Calculated properties

PBEsol gives ZnSO4 [F-43m] (at 3 GPa) (remark: doubtful) a hole mass (harmonic mean over directions) of 7.353 m_e.

PBE gives Ruddlesden-Popper Ba2ZrO4 [I4/mmm] (-1.5% uniaxial strain along [110]) a mean transverse strain of 0.426 %.

HSE06@PBE gives Mg3ZnO4 [P4/mmm] (remark: doubtful: the step to a band edge, which was taken from another method's bands, may not hold here) a calculated band gap of 4.29 eV.

r2SCAN gives a nanosheet of tin disulfide an electron affinity of 5.15 eV.

PBEsol predicts that NbSi6Ta2 [C222, no. 21] (-1.5% equibiaxial strain in (001)) has a density of states within about 0.2 eV of the Fermi level of 0.393 states/eV per atom, an energy relative to the unstrained cell of 9.624 meV/atom and a mean in-plane stress, positive in tension of -7.043 GPa.

PBE predicts that a sheet of HfZrMoSe6 has a formation energy of -0.98 eV per atom.

PET-OMAD-S (machine-learned potential) gives a sheet of Tl2ClI (+6% biaxial strain in its plane) (remark: without LO-TO splitting) a highest zone-center phonon of 163 cm⁻¹.

rigid-ion Morse (force field) gives GeSi2O6 [C222] (+1% uniaxial strain along [100]) an energy relative to the unstrained cell of 0.550 meV/atom and a uniaxial stress, positive in tension of 1.191 GPa.

HSE06@PBE predicts that LiYS2 [R-3m] has a calculated smallest direct gap of 4.094 eV.

HSEsol gives Cd5Te6Zn [P31m, no. 157] (+1% equibiaxial strain in (0001)) a calculated smallest direct gap of 1.421 eV.

PBEsol predicts that Hf3N8Si3 [P-6, no. 174] has a hole mass (harmonic mean over directions) of 1.956 m_e.

PBEsol predicts that O10Ta3V [Pm, no. 6] (pressure: 2 GPa) has a lattice constant a of 6.105 Å, a lattice constant b of 3.716 Å, a lattice constant c of 7.157 Å, a density of 7.717 g/cm³, a mean distance to the nearest neighbour of 1.898 Å and a shortest distance from O to its first shell of neighbours of 1.801 Å.

PBE predicts that B6P [R-3m] (at 4.5 GPa) has a lattice constant a of 5.953 Å, a lattice constant c of 11.75 Å, a density of 2.647 g/cm³, a mean distance to the nearest neighbour of 1.755 Å, a shortest distance from B to its first shell of neighbours of 1.724 Å and a longest distance from B to its first shell of neighbours of 1.902 Å. When B6P (boron carbide type, R-3m) at ambient pressure is measured, a = 5.984, c = 11.85 Å (300 K, X-ray diffraction) and the density is 2.597 g/cm³ (300 K, X-ray).

r²SCAN+D3(BJ) gives β-bismuth monoiodide (+3.6% (100) biaxial strain, out-of-plane dimension fixed) an energy relative to the unstrained cell of 12.23 meV/atom and a mean in-plane stress, positive in tension of 1.214 GPa.

PBEsol predicts that LuYNi2In [Amm2] (+1% biaxial strain in the (100) plane) has a calculated band gap of 0.00 eV.

LDA gives ordered Ga0.5Al0.5As [Cm, no. 8] (+2% equibiaxial strain in (001)) a calculated smallest direct gap of 0.518 eV.

PBEsol+D3 predicts that CaSe2 [I4/mmm, no. 139] (uniaxially strained by +2% along [001]) has a calculated band gap of 0.00 eV.

r2SCAN predicts that Cd2Hg2Se3Te [Pm] (remark: doubtful: it includes the strain energy of another functional's geometry) has a formation energy of -0.45 eV per atom.

PBE predicts that MgSiO3 [R3c] (+1.2% biaxial strain in the (0001) plane) has a volume of 8.8 Å³ per atom. Experimentally, unstrained MgSiO3 (Pbca) has a volume of 10.39 Å³/atom (diffraction).

PBEsol gives O5SbTa [I4mm, no. 107] (pressure: 5 GPa) a lattice constant a of 5.260 Å, a lattice constant c of 8.954 Å, a density of 5.130 g/cm³, a mean distance to the nearest neighbour of 1.872 Å, a shortest distance from Sb to its first shell of neighbours of 1.888 Å and a longest distance from Sb to its first shell of neighbours of 1.890 Å.

HSE06@PBE predicts that potassium aluminum molybdate [P-3m1, no. 164] (+2.4% equibiaxial strain in (0001)) has a calculated smallest direct gap of 5.634 eV.

PBEsol predicts that Al3As2Sb [Cm, no. 8] (+3% equibiaxial strain in (001)) has a calculated band gap of 0.96 eV.

AM05 gives AsCaIMg [Pmm2, no. 25] (+2% equibiaxial strain in (001)) a calculated band gap of 1.12 eV.

GFN1-xTB (tight binding) predicts that NbSe8TaW2 [Pmm2, no. 25] has a calculated band gap of 0.00 eV.